Computed values

Formula & Symmetry & Case & Method & Remark & Result & experimental value \\
\hline
Hf2ZrSi3N8 & P1 & - & r²SCAN+D3(BJ)-ATM & doubtful: it includes the strain energy of another functional's geometry & formation energy from the elements -1.35 eV atom⁻¹ & - \\
Pb2ScZr & Pmma, orthorhombic & on the lattice of ZrTiPb2 & PBE & - & computed bandgap 0.00 eV & - \\
BaYAs & I4/mmm & -2% biaxial strain in the (110) plane & PBEsol & - & computed bandgap 0.00 eV & - \\
V2Hf3S10 & P-3m1, trigonal & - & PBE+D3(BJ) & - & mass density 5.414 g/cm^3; average nearest-neighbour interatomic distance 2.474 Å; unit-cell edge length a 3.479 Å; c-axis lattice parameter 28.02 Å; mean S-site bond distance (CN = 3) 2.474 Å & - \\
ScCu2GaO4 & P-3m1 & -0.8% uniaxial strain along [0001] & PBEsol & - & static relative permittivity 11.9 & - \\
LaH2F & P4/mmm & - & PBE & - & bulk modulus B0 37 GPa & - \\
Sc2Ge2Te5 & P-3m1, trigonal & - & GW (G₀W₀@PBEsol) & - & computed lowest direct bandgap 1.027 eV & - \\
Zn5SSe3Te & Imm2, orthorhombic & -1.5% biaxial strain in the (001) plane & PBEsol & - & electron effective mass m* 0.10 mₑ & - \\
tantalum dioxyfluoride (TaO2F) & P4_2/mmc, tetragonal & -0.8% biaxial strain in the (100) plane & PET-MAD-S 1.6 (machine-learned potential) & - & volume 14.7 Å³/atom & - \\
beta-tungsten monoboride & Cmcm, orthorhombic & at 20 GPa & r2SCAN & - & volume 9.9 Å³/atom & WB (I41/amd) at ambient pressure: volume = 10.27 Å³/atom (diffraction) \\
orthorhombic tridymite (silicon dioxide) & C222_1, orthorhombic & -1.6% biaxial strain in the (100) plane & PBEsol & - & elastic strain energy 2.741 meV/atom; average in-plane normal stress (+ tensile, − compressive) -1.354 GPa & - \\
Mg5S2SeTe2 & I-4m2 & - & PBE & - & mass density 3.089 g/cm^3; average nearest-neighbour interatomic distance 2.599 Å; unit-cell edge length a 4.323 Å; c-axis lattice parameter 29.91 Å; mean Mg-site bond distance (CN = 4) 2.634 Å & - \\
Y2GaN3 & P3m1 & - & PBEsol & - & hole effective mass (harmonic mean over directions) 2.252 mₑ & - \\
hydrophilite (calcium chloride) & - & - & r2SCAN & - & volume 28.1 Å³/atom & volume = 28.09 Å³/atom (diffraction) \\
Zn2Al2O5 & P63/mmc & at 12 GPa & PBEsol & - & computed bandgap 2.27 eV & - \\
FeRu & P4/mmm & - & PBE+D2 & doubtful & volume 11.7 Å³/atom & - \\
tantalum mononitride (TaN) & P6_3/mmc, hexagonal & -0.5% biaxial strain in the (11-20) plane & r2SCAN & - & D(E) averaged from about 0.2 eV below to about 0.2 eV above EF 0.145 states/eV per atom; elastic strain energy 1.316 meV/atom; average in-plane normal stress (+ tensile, − compressive) -3.647 GPa & - \\
Hf2SrBaO6 & P4/mmm, tetragonal & -1.6% biaxial strain in the (110) plane & PBEsol & - & volume 13.7 Å³/atom & - \\
TiHfPb2O6 & Amm2, orthorhombic & - & SevenNet-0 (machine-learned potential) & - & bulk modulus B0 109 GPa & - \\
ZnMnTe2 & P-3m1, trigonal & - & MACE-MPA-0 (machine-learned potential) & - & elastic constant C44 8.26 GPa; VRH Poisson's ratio 0.400; vL (polycrystal) 3.127 km/s; vt (polycrystal) 1.277 km/s; Debye temperature derived from elastic moduli 148.0 K & - \\
GeInSbTe4 & - & 2D sheet, on the lattice of GeBiSbTe4 & LDA & doubtful & electron affinity 5.11 eV & - \\
Bi2ZnTe4 & - & 2D sheet & LDA & - & hole effective mass (harmonic mean over directions) 0.351 mₑ & - \\
CuNiTi2 & P4/mmm, tetragonal & - & PBE & - & D(E) averaged from about 0.2 eV below to about 0.2 eV above EF 1.430 states/eV per atom; mean Fermi speed 2.270 10⁵ m/s & - \\
GeO2 & Fm-3m & - & PBEsol & - & formation energy from the elements -1.13 eV atom⁻¹ & GeO2 (hexagonal, P3121): formation enthalpy = -551 kJ/mol (298 K) \\
ε-SnAg3 & Pmmn, orthorhombic & - & PBEsol & - & D(E) averaged from about 0.2 eV below to about 0.2 eV above EF 0.261 states/eV per atom & - \\
ordered AgBr0.5I0.5 & R3m, rhombohedral & - & B3LYP & - & computed lowest direct bandgap 2.484 eV & - \\
cadmium manganite (CdMn2O4) & Fddd, orthorhombic & - & WC & doubtful & hole effective mass (harmonic mean over directions) 1.756 mₑ & - \\
CuPt-type In0.5Al0.5P & - & - & MACE-MPA-0 (machine-learned potential) & - & volume 23.6 Å³/atom & - \\
CuAsF4 & R-3m & - & LDA & - & electron effective mass m* 1.06 mₑ & - \\
w-boron nitride & P6_3mc, hexagonal & +3% uniaxial strain along [0001], other dimensions held & GW (G₀W₀@PBE) & - & computed lowest direct bandgap 9.658 eV & BN (hexagonal (layered), P63/mmc): smallest direct gap = 6.42 eV (film, 300 K, photocurrent excitation spectroscopy) \\
Li2PtF6 & P42/mnm & +2% biaxial strain in the (001) plane & PBEsol & without LO-TO splitting & maximum zone-center phonon frequency (no LO-TO splitting) 621 cm-1 & - \\
VSeTe & P-6m2, hexagonal & - & rev-vdW-DF2 & - & D(E) averaged from about 0.2 eV below to about 0.2 eV above EF 0.686 states/eV per atom; spin polarization ratio near the Fermi energy -24.09 %; largest single-site spin moment (m_max) 0.806 Bohr magnetons & - \\